LiScGeO4 [Pnma]
functional: r²SCAN+rVV10
calculated band gap: 4.68 eV

trigonal LaAl2Ge2 [P-3m1, #164]
functional: r²SCAN+rVV10
volume: 22.3 Å³/atom
lab value: volume = 22.43 Å³/atom (diffraction)

ZnBe2S3 [Fdd2]
functional: r²SCAN+rVV10
shear modulus: 55 GPa
Young's modulus: 138 GPa

monoclinic ZrSi2O6 [C2/c, #15]
functional: DD-r²SCANH with spin-orbit coupling
excess of the least direct gap over the band gap by DD-r2SCANH: 0.11 eV

BaMo6Te3S3 [P-6]
functional: r²SCAN+rVV10
bulk modulus: 50 GPa

monoclinic Tl3GdI6 [P21/c, #14]
functional: r2SCAN
density: 5.79 g/cm³
energy above competing phases: 1 meV/atom
cohesive energy: 2.88 eV/atom

hexagonal K6BeO4 [P63mc, #186]
functional: r²SCAN+rVV10
bulk modulus: 44 GPa

rhombohedral AgCrSe2 [R3m, #160]
functional: r2SCAN
bulk modulus: 71 GPa
lab value: bulk modulus = 57.8 GPa (roughly, at room temperature, from ultrasonic speeds of sound)

SrSiO3 [P212121]
functional: r2SCAN
formation energy: -3.23 eV/atom
lab value: SrSiO3 (C2/c): formation enthalpy = -1633.9 kJ/mol (298 K)

tetragonal Sc2VPd9 [P4/mmm, #123]
functional: r2SCAN
shear modulus: 74 GPa
Young's modulus: 194 GPa

monoclinic YBi3S6 [P21/m, #11]
functional: the study of doping limits (r²SCAN+rVV10, against HSE06's band edges)
n-type doping limit below the conduction-band bottom: 0.32 eV

tetragonal CaCuF4 [I4/mcm, #140]
functional: r²SCAN+U+rVV10
shear modulus: 39 GPa
Young's modulus: 102 GPa

cubic Nb3Pd [Pm-3n, #223], (310) surface
functional: r2SCAN
surface energy: 2.54 J/m2

DySb [Fm-3m]
functional: r2SCAN
formation energy: -1.39 eV/atom

rhombohedral Mg24Zn7NiTe32 [R3m, #160]
functional: HSE06
calculated band gap: 1.94 eV

tetragonal Al2SnTe [I-42d, #122]
functional: r²SCAN+rVV10
formation energy: -0.14 eV/atom